Computed values

formula & symmetry & case & measured & theory & remark & result \\
\hline
B6Cr2Th & Immm & - & - & DFT (r2SCAN) & - & width of the hyperbolic range of photon energy 0.00 eV; chroma C* 5; lightness L* 77.9; redness a* 0.00; yellowness b* 5; least plasma energy over polarisations 3.04 eV \\
Bi2S2Te & R3m & - & - & r2SCAN+rVV10 & - & static permittivity 62 \\
GaHf3N & Cmcm & (010) facet & - & DFT (r2SCAN) & - & surface energy 2.2 J/m² \\
Bi4SeTe2 & P-3m1 & - & - & r2SCAN+D4, with independent particles & - & film's extinction coefficient k at 248 nm 2.29; film's refractive index n at 248 nm 0.97 \\
LiN3Si2 & Cmc21 & - & - & r2SCAN+rVV10 & - & bulk modulus 171 GPa \\
CuS2 & Pnnm & - & CuS2 (Pa-3): electron–phonon coupling constant 0.47 (by McMillan's formula, from Tc and the Debye temperature) & linear response in r2SCAN & - & electron-phonon coupling λ 0.42 \\
CHf2Pb MAX phase & - & - & - & phonons alone in r2SCAN, at 300 K & - & mean free path of electrons at 300 K in r2SCAN 8.5 nm \\
Cu2O2Sr & I41/amd & - & - & hybrid DFT (HSE06) & - & net moment 0.0 μB per atom \\
Ir2O7Tl2 & Fd-3m & - & - & DFT (r2SCAN) & - & energy of formation -0.9 eV per atom \\
Pd8Te & I4/mmm & - & - & r2SCAN+rVV10 & - & energy of formation -0.1 eV per atom \\
CuAu2RuO4 & P2/m & - & - & r2SCAN+U & - & largest atomic moment 1.07 μB; magnetisation 0.11 T; size of the spin polarisation at Fermi level 76 %; lead of parallel spins over the best other order -44 meV per magnetic atom \\
chalcopyrite CuGaTe2 & - & temperature: 300 & thermal conductivity 8 W/(m K) (polycrystal, 295 K, laser flash with Dulong-Petit heat capacity) & Boltzmann equation in PBEsol & - & mean lattice thermal conductivity at 300 K by the Boltzmann equation in PBEsol 12.93 W/(m K); lattice thermal conductivity in its worst direction at 300 K by the Boltzmann equation in PBEsol 12.90 W/(m K); ratio of the best direction's lattice thermal conductivity to the worst's at 300 K by the Boltzmann equation in PBEsol 1.00; mean width of the phonons, as a share of their frequency, at 300 K by the Boltzmann equation in PBEsol 1.00 %; share of the lattice thermal conductivity that is tunnelling between modes at 300 K by the Boltzmann equation in PBEsol 1.00 % \\
CuHg2AlS4 & I-4 & - & - & DFT (r2SCAN) & - & lattice thermal conductivity in its best direction at 300 K by the Boltzmann equation in r2SCAN 0.90 W/(m K) \\
As2Ni2Sr & I4/mmm & - & - & DFT (PBEsol) & - & net moment 0.0 μB per atom \\
TiZn2Zr & Fm-3m & - & - & DFT (r2SCAN) & - & largest atomic moment 0.53 μB; magnetisation 0.00 T; size of the spin polarisation at Fermi level 0.00 %; lead of parallel spins over the best other order -4 meV per magnetic atom \\
P4Sr3 & Fdd2 & - & - & r2SCAN+rVV10 & - & density 3.56 g/cm³; energy above competing phases -21 meV/atom; cohesive energy 4.02 eV/atom \\
BaSi7P10 & P1 & - & - & DFT (r2SCAN) & - & theoretical least direct gap 1.13 eV \\
BaNi2Si2 & I4/mmm & - & - & DFT (r2SCAN) & - & energy of formation -0.5 eV per atom \\
V-phase Nb4Ni4Si7 & - & - & - & DFT (r2SCAN) & - & density 6.80 g/cm³; energy above competing phases -9 meV/atom; cohesive energy 5.77 eV/atom; states at Fermi level 0.43 per eV per atom \\
Nd11Rh4Cd9 & Cmmm & - & - & DFT (r2SCAN) & 4f moments left out; the magnetic order is undecided & largest atomic moment 0.14 μB; magnetisation 0.02 T; size of the spin polarisation at Fermi level 3 %; lead of parallel spins over the best other order -1 meV per magnetic atom \\
SrGa2O4 & P63 & - & - & DFT (r2SCAN) & - & shear modulus 37 GPa; Young's modulus 96 GPa \\
Gd3O6Sc & Cmc21 & - & - & r2SCAN+rVV10 & - & bulk modulus 146 GPa \\
Nb3Mo3Al2 & R32 & - & - & revTPSS & - & volume 16 Å³ per atom \\
NbTa3 & Fm-3m & (210) facet & - & r2SCAN+rVV10 & - & surface energy 3.0 J/m² \\